EAM (force field) run on Al7Ag3Co4 (P3m1) (remark: doubtful: it relaxed to a cell whose proportions differ from the given one's by over 8%) finished: K0 = 99 GPa
DFT (PBE) run on InNi2Ti2P (R3m), using the Ti2Ni2AlP cell parameters finished: K0 = 179 GPa
PET-OMat-S (machine-learned potential) run on TaMo5N6 (P-6m2) finished: K0 = 348 GPa
MACE-MPA-0 (machine-learned potential) run on L12 yttrium trialuminide finished: K0 = 74 GPa
DFT (PBE) run on simple cubic antimony finished: K0 = 56 GPa [measured: Sb (R-3m): bulk modulus = 38.3 GPa (298 K)]
MACE-MPA-0 (machine-learned potential) run on Sn2Cu3Ni3 (Pm) finished: K0 = 131 GPa
optB88-vdW run on ScSbSTe2 (R3m) finished: K0 = 42 GPa
r2SCAN meta-GGA run on Cd3SSe2 (I-4m2) finished: K0 = 55 GPa
SevenNet-l3i5+D3(BJ) (machine-learned potential) run on Sr2BrI3 (P3m1) finished: K0 = 12 GPa
PET-MAD-S 1.6 (machine-learned potential) run on In2NP (P3m1) finished: K0 = 90 GPa
PET-OMat-S (machine-learned potential) run on Nb3Si4As2 (C222) finished: K0 = 158 GPa
MACE-MPA-0+D3(BJ) (machine-learned potential) run on NbTaSe5 (P1) finished: K0 = 40 GPa
DFT (PBE) run on L12 Pd3Co finished: K0 = 171 GPa
r2SCAN meta-GGA run on GeC (P3m1) finished: K0 = 190 GPa
PET-OMat-S (machine-learned potential) run on beta′-AgMg finished: K0 = 62 GPa [measured: bulk modulus = 66.2 GPa (single crystal, 250 K, adiabatic)]
DFT (PBEsol) run on stishovite (SiO2) (P42/mnm) finished: K0 = 283 GPa [measured: bulk modulus = 300 GPa (stishovite, isothermal)]
PW91 run on BaKI3 (P4/mbm) finished: K0 = 13 GPa
DFT-LDA run on Sn2GeSe6 (P-31m) finished: K0 = 38 GPa
DFT (PBE) run on PbSi2N4 (I-42d) finished: K0 = 169 GPa
DFT (PBE) run on In2CN (R-3m), using the Sc2CN cell parameters finished: K0 = 230 GPa
rev-vdW-DF2 run on hafnium ditelluride (P63/mmc) finished: K0 = 31 GPa
PBE+D3(BJ) run on SnWS4 (P2/m) finished: K0 = 41 GPa
MACE-MPA-0 (machine-learned potential) run on TiMo2N3 (P-6m2) finished: K0 = 364 GPa
PET-OMAD-S (machine-learned potential) run on CuAl2 (Fm-3m), on the lattice of AuAl2 finished: K0 = 46 GPa [measured: unstrained CuAl2 (I4/mcm): bulk modulus = 117 GPa (powder, equation of state fit)]
r2SCAN meta-GGA run on ZrGeO4 (I-4m2) finished: K0 = 189 GPa [measured: ZrGeO4 (I41/a): bulk modulus = 238 GPa (high-pressure angle-dispersive powder X-ray diffraction)]
DFT (PBEsol) run on alpha-silicon nitride (P31c) finished: K0 = 227 GPa [measured: bulk modulus = 248 GPa (α, polycrystal)]
DFT (PBEsol) run on CdZn3S3Se (P3m1) finished: K0 = 69 GPa
r2SCAN meta-GGA run on SnGe (P63mc) finished: K0 = 55 GPa
DFT (PBEsol) run on WSrO3 (Pm-3m), using the BaWO3 cell parameters finished: K0 = 177 GPa
DFT (PBE) run on α-iron finished: K0 = 194 GPa [measured: bulk modulus = 172 GPa (α, 293 K)]
r2SCAN meta-GGA run on cobalt (Fm-3m) finished: K0 = 208 GPa [measured: bulk modulus = 182 GPa (300 K)]
MACE-MPA-0 (machine-learned potential) run on PdCoSi2 (P21) finished: K0 = 197 GPa